Lu$_2$Mo$_3$O$_{12}$ (I4$_1$/a) by r²SCAN -> volume 12.9 Å³ per atom
tetragonal LiYO$_2$ by HSE -> volume 12.7 Å³ per atom [experiment: LiYO2 (P21/c): volume = 12.87 Å³/atom (diffraction)]
GdAu$_2$ (Imma) by r²SCAN -> bulk modulus 100 GPa
Pb$_2$TeO$_6$ (P312) by AFQMC on cohesion (with the RPA's size correction) -> cohesive energy by AFQMC 4.00 eV per atom, share of the cohesive energy that comes from correlation 62 %